Computed values

kesterite-type CZTSe
functional: PET-OMat-S (machine-learned potential)
formation energy: -0.39 eV atom⁻¹
lab value: formation enthalpy = -391.91 kJ/mol, or -0.50773 eV/atom (298 K, calorimetry from elements)

Al2NP (Pmn21, orthorhombic), (001)-plane biaxial strain: +2%
functional: hybrid DFT (HSE06)
computed minimum vertical band gap: 1.048 eV

O8P2SrZr (C2/m, monoclinic)
functional: hybrid DFT (HSE06)
remark: without LO-TO splitting
highest-frequency Γ mode without LO–TO splitting: 1225 cm⁻¹

Ag4CaHg2Sr5 (C2/m, monoclinic)
functional: HSE03
average DOS within approximately ±0.4 eV of the Fermi level: 0.700 states/eV per atom

Hf2RhRu (Fm-3m, cubic)
functional: DFT (r2SCAN)
formation energy: -0.85 eV atom⁻¹

PbGe5Si2 (Pmm2)
functional: DFT (PBEsol)
formation energy: 0.13 eV atom⁻¹

Mo4NbZr (P-3m1, trigonal)
functional: hybrid DFT (HSE06)
K_0: 216 GPa

rock-salt strontium sulfide
functional: DFT (LDA)
computed E_gap: 2.14 eV
lab value: band gap = 4.3 eV (rock salt, indirect)

Au2MgYZn2 (P-3m1, trigonal)
functional: mBEEF
average DOS within approximately ±0.2 eV of the Fermi level: 0.404 states/eV per atom

Fe2MnSn (Fm-3m, cubic)
functional: SevenNet-l3i5 (machine-learned potential)
remark: not the ground state
volume per atom: 13.4 Å³ per atom

AlLu3 (Pm-3m, cubic)
functional: PET-OMAD-S (machine-learned potential)
remark: without LO-TO splitting
highest-frequency Γ mode without LO–TO splitting: 198 cm⁻¹

CoI3 (R-3), at 6 GPa
functional: DFT (LDA)
computed E_gap: 0.00 eV

Cu2MgPd3 (P-3m1, trigonal)
functional: DFT (PBEsol)
volume per atom: 13.6 Å³ per atom

BeO2Rb2 (I4/mmm, tetragonal)
functional: DFT (PBEsol)
static k value: 7.3

F6FeNb (Fm-3m, cubic)
functional: WC
average DOS within approximately ±0.2 eV of the Fermi level: 0.603 states/eV per atom
spin polarization near E_F: -100 %
largest atomic spin magnetic moment: 3.527 μB

scheelite-type calcium molybdate (I41/a, tetragonal), (001)-plane biaxial strain: +1%
functional: MACE-MPA-0 (machine-learned potential)
volume per atom: 14.0 Å³ per atom
lab value: unstrained CaMoO4 (I41/a): volume = 12.98 Å³/atom (diffraction)

lithium potassium sulfate (KLiSO4) (F-43m, cubic)
functional: SevenNet-0 (machine-learned potential)
Voigt–Reuss–Hill shear modulus: 8.39 GPa
VRH Young's modulus: 23.49 GPa
C11: 42.38 GPa
C12: 37.64 GPa
C44: 18.12 GPa
Hill-averaged Poisson ratio: 0.400

CLaNi2Sb (Cmcm, orthorhombic)
functional: hybrid DFT (HSE06)
volume per atom: 16.8 Å³ per atom

Ag2CsKS4Zr (P2, monoclinic), (010)-plane biaxial strain: -1.2%
functional: r²SCAN+D3(BJ)-ATM
strain energy: 1.512 meV/atom
average in-plane stress (σ_xx + σ_yy)/2 (tensile > 0): -0.748 GPa

CdIr2Nb (P4/mmm, tetragonal)
functional: r²SCAN+rVV10
volume per atom: 16.2 Å³ per atom

ordered In0.5Al0.5N (R-3m, rhombohedral)
functional: DFT (r2SCAN)
volume per atom: 10.4 Å³ per atom

Br4CsIn2Tl (P2/m, monoclinic)
functional: DFT (PBEsol)
volume per atom: 37.5 Å³ per atom

BaCuIrNi (R3m, rhombohedral), (0001)-plane biaxial strain: +1.6%
functional: DFT (PBEsol)
volume per atom: 21.0 Å³ per atom

Al3Cu3NbTa (P4mm, tetragonal)
functional: DFT (PBEsol)
average DOS within approximately ±0.2 eV of the Fermi level: 0.508 states/eV per atom
Voigt–Reuss–Hill shear modulus: 68.50 GPa
VRH Young's modulus: 177.9 GPa
C11: 212.8 GPa
C12: 122.3 GPa
C13: 112.3 GPa

MgCd3S4 (P3m1), +1.5% uniaxial strain along [0001]
functional: DFT (PBEsol)
remark: without LO-TO splitting
highest-frequency Γ mode without LO–TO splitting: 352 cm⁻¹

CuZnZr2 (P4/mmm, tetragonal), using the Zr2AuZn cell parameters
functional: AM05
average DOS within approximately ±0.2 eV of the Fermi level: 1.131 states/eV per atom
average Fermi velocity: 3.171 10⁵ m/s

Y2Pt2Ni (Immm)
functional: PET-OMat-S (machine-learned potential)
lowest zone-center optical phonon frequency (negative if imaginary): 51.34 cm⁻¹

Mg2OS3 (P21, monoclinic)
functional: DFT (LDA)
volume per atom: 15.6 Å³ per atom

AgInNi (F-43m, cubic)
functional: hybrid DFT (HSE06)
C44: 12.21 GPa
Hill-averaged Poisson ratio: 0.419
isotropic aggregate V_P: 3.564 km/s
transverse sound velocity v_t of the polycrystalline aggregate: 1.329 km/s
elastic Debye temperature θ_D: 169.7 K

cubic perovskite cesium calcium chloride (Pm-3m, cubic)
functional: DFT (PBEsol)
remark: without LO-TO splitting
highest-frequency Γ mode without LO–TO splitting: 270 cm⁻¹

CaLuGaSi (Amm2), on the lattice of CaLaGaSi
functional: HSE03
remark: doubtful
average Fermi velocity: 3.195 10⁵ m/s

PdNiAgSn (I-4m2), on the lattice of PdNiCuSn
functional: revTPSS
average DOS within approximately ±0.2 eV of the Fermi level: 0.433 states/eV per atom
average Fermi velocity: 6.731 10⁵ m/s
largest atomic spin magnetic moment: 0.000 μB